Computed values

r2SCAN+rVV10 run on GaInNAs [R3m] finished: electronic DOS in a window of about ±0.2 eV centered on the Fermi energy = 0.308 states/eV per atom
DFT (PBE) run on Ga2PCl [R-3m] finished: ΔEf = -0.30 eV per atom
DFT-LDA run on Al4TeSeS2 [P3m1], +1% axial strain in the [11-20] direction (remark: doubtful: the gap is so narrow that the bands may be inverted) finished: effective mass of electrons = 0.62 m₀
PET-OMat-S (machine-learned potential) run on MoTaCSi [R3m], (0001)-plane biaxial strain: +1.6% finished: volume per atom = 13.8 Å³ per atom
r2SCAN meta-GGA run on AlIn2N3 [Immm], at the lattice parameters of Sc2AlN3 finished: θD from the mean sound velocity = 680.7 K
r2SCAN meta-GGA run on Zr3NbSi4 [Pmmm] finished: electronic DOS in a window of about ±0.2 eV centered on the Fermi energy = 0.413 states/eV per atom
SCAN run on WCo2Al [Fm-3m], spins alternating (110) planes (remark: doubtful: it includes the strain energy of another functional's geometry) finished: total energy with respect to the ferromagnetically initialised solution = 98.58 meV per Co atom
PBE+D3(BJ) run on MgO [Fm-3m] finished: direction-averaged hole mass mh (harmonic mean) = 0.859 m₀
DFT (PBEsol) run on AuPbO2 [P63/mmc], -0.8% uniaxial strain along [0001] finished: volume per atom = 18.2 Å³ per atom
rev-vdW-DF2 run on SnC [P63/mmc] finished: minimum optical phonon frequency ω_min at the Γ point (imaginary modes negative) = -46.72 cm⁻¹
DFT (PBEsol) run on Al4PSbAs2 [I-4], +1.6% biaxial strain in the (001) plane finished: minimum optical phonon frequency ω_min at the Γ point (imaginary modes negative) = 89.66 cm⁻¹
PBE+D3(BJ) run on P-AuBr, -0.75% axial strain in the [100] direction finished: computed lowest direct band-gap energy E_dir = 1.471 eV
DFT (PBEsol) run on Cr3SiO8 [Pmmm], +2.4% axial strain in the [001] direction finished: electronic DOS in a window of about ±0.4 eV centered on the Fermi energy = 0.341 states/eV per atom, spin polarization near the Fermi level = 98.15 %, highest spin moment of any atom = 2.130 Bohr magnetons
SevenNet-0 (machine-learned potential) run on ZnMgO2 [P3m1], ordered P3m1 structure with 33% unlike-atom pairs finished: volume per atom = 12.3 Å³ per atom
PBE0@PBE run on GeSiO4 [Cmmm] finished: computed lowest direct band-gap energy E_dir = 5.804 eV
DFT-LDA run on WV2S6, sheet finished: work function = 6.15 eV
DFT (PBEsol) run on Ga3P2Sb [I-4m2], (110)-plane biaxial strain: -4.5% finished: perpendicular strain ε⊥ along the (110) normal = 3.968 %
PBE+D3 run on Ga3InSe4 [P3m1], ε = +1.5% along [11-20], all other strain components zero finished: computed lowest direct band-gap energy E_dir = 0.378 eV
PET-MAD-S 1.6 (machine-learned potential) run on 18R-ZnS [R3m], -1% axial strain in the [0001] direction finished: ΔE vs. the undeformed cell = 0.720 meV per atom, uniaxial stress σ (positive in tension) = -1.189 GPa
DFT (PBE) run on CuS [Fm-3m] finished: electronic DOS in a window of about ±0.2 eV centered on the Fermi energy = 0.544 states/eV per atom, Fermi velocity averaged over the Fermi surface = 7.390 10⁵ m/s
HSE06 hybrid DFT run on AlAuRb2F6 [Fm-3m] finished: computed lowest direct band-gap energy E_dir = 3.298 eV
PET-OMat-S (machine-learned potential) run on SnGeSiN4 [Pm] finished: ΔEf = -0.26 eV per atom
MACE-MPA-0 (machine-learned potential) run on RuNbCN [P3m1] finished: elastic stiffness constant C11 = 199.4 GPa, elastic stiffness constant C12 = 94.04 GPa, elastic stiffness constant C13 = 88.80 GPa, elastic stiffness constant C33 = 257.9 GPa, elastic stiffness constant C44 = -113.7 GPa
revTPSS run on Cr3Si-type AlMo3, (001)-plane biaxial strain: +2.4% finished: electronic DOS in a window of about ±0.2 eV centered on the Fermi energy = 0.467 states/eV per atom
r2SCAN+D3(BJ) run on Sn2GeSiO8 [P2/m], (001)-plane biaxial strain: -2% finished: computed lowest direct band-gap energy E_dir = 2.720 eV
DFT (PBE) run on PdFe2Ru [P4/mmm], (001)-plane biaxial strain: -0.8% (remark: doubtful) finished: electronic DOS in a window of about ±0.4 eV centered on the Fermi energy = 1.236 states/eV per atom, highest spin moment of any atom = 2.978 Bohr magnetons, ΔE vs. the undeformed cell = 1.135 meV per atom, average in-plane normal stress (+ tensile, − compressive) = -1.346 GPa
r2SCAN meta-GGA run on AlInAsSb [Pm] finished: volume per atom = 28.8 Å³ per atom
DFT (PBEsol) run on double perovskite TaScBa2O6, ordered P4/mmm structure with 100% unlike-atom pairs finished: computed band gap = 3.08 eV; vs experimental value: TaScBa2O6 (Fm-3m): band gap 4.66 eV (powder, diffuse reflectance)
PET-OMat-S (machine-learned potential) run on h-WO3 [P6/mmm] finished: bulk elastic modulus = 169 GPa; vs experimental value: WO3 (P21/c): bulk modulus 27 GPa
DFT (PBE) run on Al2FeO4 [Fd-3m], -1% axial strain in the [110] direction finished: total magnetic moment per atom = 0.00 Bohr magnetons per atom
DFT (PBE) run on Sc2LuLaO6 [Pm] finished: volume per atom = 13.7 Å³ per atom
SevenNet-l3i5 (machine-learned potential) run on TaRuBa2O6 [P4/mmm] (remark: without LO-TO splitting) finished: highest optical phonon frequency at Γ = 686 cm⁻¹